DFT results

Crystal; Space group; Case; Theory; Result; experiment
Ta2Mo3; R-3m; -; DFT-r2SCAN; "elastic stiffness coefficient c33 333.3 GPa; elastic stiffness coefficient c44 125.1 GPa; ħω_p (directional average) 6.250 eV; bare in-plane plasma frequency ω_p,ab 6.478 eV; c-axis Drude plasma frequency 5.768 eV; orientationally averaged ρλ figure of merit 9.791 10⁻¹⁶ Ω m²"; -
I3La; P63/m; -; DFT-PBEsol; "elastic stiffness coefficient c33 42.73 GPa; elastic stiffness coefficient c44 22.88 GPa; Hill-averaged Poisson ratio 0.278; speed of sound (longitudinal, polycrystalline) 2.731 km s⁻¹; shear sound speed (polycrystalline) 1.513 km s⁻¹; θ_D^el 149.3 K"; -
O2Rh; P42/mnm; -; DFT-PBEsol; "elastic stiffness coefficient c33 568.5 GPa; elastic stiffness coefficient c44 116.4 GPa; Hill-averaged Poisson ratio 0.333"; -
2H-CSi; -; under biaxial strain of +2% in the (0001) plane; DFT-PBEsol; "elastic stiffness coefficient c33 506.6 GPa; elastic stiffness coefficient c44 149.4 GPa; E(ε) − E(0) 14.54 meV/atom; ⟨σ_∥⟩ (tension positive) 11.10 GPa; Hill-averaged Poisson ratio 0.148; speed of sound (longitudinal, polycrystalline) 11.75 km s⁻¹"; "unstrained CSi (phase not stated): longitudinal speed of sound 13.06 km/s; unstrained CSi (α, P63mc): Poisson's ratio 0.19 (ceramic)"
AlN3ScY; P3m1; -; DFT-PBEsol; "elastic stiffness coefficient c33 428.6 GPa; elastic stiffness coefficient c44 124.5 GPa; Hill-averaged Poisson ratio 0.249; speed of sound (longitudinal, polycrystalline) 8.562 km s⁻¹; shear sound speed (polycrystalline) 4.952 km s⁻¹; θ_D^el 730.6 K"; -
CaTl; R-3m; -; DFT-PBEsol; "elastic stiffness coefficient c33 81.03 GPa; elastic stiffness coefficient c44 18.36 GPa; Hill-averaged Poisson ratio 0.260; speed of sound (longitudinal, polycrystalline) 2.996 km s⁻¹; shear sound speed (polycrystalline) 1.706 km s⁻¹; θ_D^el 186.4 K"; -
akimotoite (MgO3Si); -; -; DFT-PBEsol; "elastic stiffness coefficient c33 352.1 GPa; elastic stiffness coefficient c44 102.8 GPa; Hill-averaged Poisson ratio 0.242; speed of sound (longitudinal, polycrystalline) 9.900 km s⁻¹; shear sound speed (polycrystalline) 5.773 km s⁻¹; θ_D^el 922.2 K"; C33 382 GPa (ilmenite structure, 298 K), C44 106 GPa (ilmenite structure, 298 K), Poisson's ratio 0.24 (akimotoite), longitudinal speed of sound 10.1 km/s (akimotoite), transverse speed of sound 5.89 km/s (ilmenite, 298 K, isotropic average from elastic moduli), Debye temperature 943 K (from elastic constants, from the density and sound velocities measured by Weidner and Ito)
WC-type NTa; -; -; DFT-PBEsol; "elastic stiffness coefficient c33 858.6 GPa; elastic stiffness coefficient c44 255.2 GPa; Hill-averaged Poisson ratio 0.215; speed of sound (longitudinal, polycrystalline) 6.817 km s⁻¹; shear sound speed (polycrystalline) 4.105 km s⁻¹; θ_D^el 614.3 K"; -
γ-BLiO2; -; -; DFT-PBEsol; "elastic stiffness coefficient c33 226.6 GPa; elastic stiffness coefficient c44 164.3 GPa; Hill-averaged Poisson ratio 0.219; speed of sound (longitudinal, polycrystalline) 10.48 km s⁻¹; shear sound speed (polycrystalline) 6.282 km s⁻¹; θ_D^el 1073 K"; -
C2HfMoV; R3m; -; DFT-r2SCAN; "elastic stiffness coefficient c33 461.0 GPa; elastic stiffness coefficient c44 120.4 GPa; ħω_p (directional average) 3.915 eV; bare in-plane plasma frequency ω_p,ab 3.970 eV; c-axis Drude plasma frequency 3.800 eV; orientationally averaged ρλ figure of merit 17.14 10⁻¹⁶ Ω m²"; -
w-BN; -; -; DFT-PBEsol; "elastic stiffness coefficient c33 1052 GPa; elastic stiffness coefficient c44 333.1 GPa; Hill-averaged Poisson ratio 0.123; empirical Vickers hardness estimate 58.82 GPa; speed of sound (longitudinal, polycrystalline) 16.09 km s⁻¹; shear sound speed (polycrystalline) 10.55 km s⁻¹"; "Knoop hardness 33.3 GPa (Knoop microhardness), longitudinal speed of sound 16000 m/s (wurtzite, orientational average, inelastic X-ray scattering), transverse speed of sound 11450 m/s (wurtzite, orientational average, inelastic X-ray scattering); BN (cubic, F-43m): Poisson's ratio 0.121 (298 K, isotropic aggregate average from single-crystal elastic constants)"
C4NbTa3; I4/mmm; -; DFT-PBEsol; "elastic stiffness coefficient c33 779.1 GPa; elastic stiffness coefficient c44 185.1 GPa; Hill-averaged Poisson ratio 0.219; speed of sound (longitudinal, polycrystalline) 7.101 km s⁻¹; shear sound speed (polycrystalline) 4.261 km s⁻¹; θ_D^el 631.8 K"; -
CHf2N2Nb; P-3m1; -; DFT-PBEsol; "elastic stiffness coefficient c33 479.9 GPa; elastic stiffness coefficient c44 222.9 GPa; ħω_p (directional average) 6.429 eV; bare in-plane plasma frequency ω_p,ab 6.745 eV; c-axis Drude plasma frequency 5.746 eV; orientationally averaged ρλ figure of merit 9.214 10⁻¹⁶ Ω m²"; -
Al2CuIr; P4/mmm; -; DFT-r2SCAN; "elastic stiffness coefficient c33 225.8 GPa; elastic stiffness coefficient c44 124.5 GPa; Hill-averaged Poisson ratio 0.289; speed of sound (longitudinal, polycrystalline) 5.585 km s⁻¹; shear sound speed (polycrystalline) 3.043 km s⁻¹; θ_D^el 427.9 K"; -
3R-AgInO2; -; under biaxial strain of +0.5% in the (0001) plane; DFT-PBEsol; "elastic stiffness coefficient c33 314.0 GPa; elastic stiffness coefficient c44 11.54 GPa; E(ε) − E(0) 0.267 meV/atom; ⟨σ_∥⟩ (tension positive) 0.959 GPa; Hill-averaged Poisson ratio 0.381"; -
Janus SnSSe; P3m1; -; PBE+D3(BJ); "elastic stiffness coefficient c33 31.62 GPa; elastic stiffness coefficient c44 11.21 GPa; Hill-averaged Poisson ratio 0.249"; -